Computed values

| Formula | Symmetry | experiment | Functional | Remark | Average volume per atom [Å³ per atom] |
|---|---|---|---|---|---|
| Br5Cs2Rh | P4/mmm | - | PET-OMat-S (machine-learned potential) | - | 40.0 |
| BiFeMnO6Sc | R3 | - | CHGNet 0.3.0 (machine-learned potential) | - | 12.0 |
| La3Pt2Cu4 | C2/m | - | GGA-PBEsol | - | 20.4 |
| GaLa2Se4Y3 | Cm | - | GGA-PBEsol | - | 25.3 |
| Ni7PtSn8 | P-3m1 | - | r²SCAN | - | 17.5 |
| AlBBi2Ga4N4 | Cm | - | MACE-MPA-0 (machine-learned potential) | doubtful: it relaxed to a cell whose proportions differ from the given one's by over 8% | 17.2 |
| Sn2Ge2SeTe3 | Cm | - | GGA-PBEsol | - | 27.5 |
| CaAs | P-62m | volume = 26.39 Å³/atom (diffraction) | PET-OMat-S (machine-learned potential) | - | 26.9 |
| AsCaCu2P | P3m1 | - | MACE-MPA-0 (machine-learned potential) | - | 18.7 |
| 1T-S2Ti | - | volume = 19.14 Å³/atom (diffraction) | rev-vdW-DF2 | - | 18.7 |
| Pd2Ni3 | Pm | - | r²SCAN | - | 12.6 |
| MgAgAs-type AuErSn | - | volume = 24.02 Å³/atom (diffraction) | PET-OMat-S (machine-learned potential) | - | 24.9 |
| K2HSBr | P21/m | - | GGA-PBEsol | - | 27.5 |
| Ba2HgAsSb | P21/m | - | PET-OMat-S (machine-learned potential) | - | 37.9 |
| Ba3In4Sr2 | P-3m1 | - | r²SCAN+D3(BJ)-ATM | - | 37.3 |
| AuBi | P6_3/mmc | - | PET-OMat-S (machine-learned potential) | - | 26.3 |
| GePrTi | P4/nmm | volume = 22.24 Å³/atom (diffraction) | r²SCAN | doubtful: the cell isn't fully relaxed | 23.3 |
| GaMnZn11 | Cm | - | GGA-PBEsol | - | 14.9 |
| GdSi | Pnma | volume = 22.12 Å³/atom (diffraction) | r²SCAN | - | 22.3 |
| HgSSeZn | Cc | - | GGA-PBEsol | - | 23.7 |
| NiRu3Y4 | I4/mmm | - | GGA-PBEsol | - | 18.8 |
| Hf2Se8TaTi | P2/m | - | vdW-DF2 | - | 26.7 |
| La2PdSn4 | Pm | - | r²SCAN | - | 27.4 |
| Zr3Ni4Ge4 | Immm | - | MACE-MPA-0 (machine-learned potential) | - | 15.3 |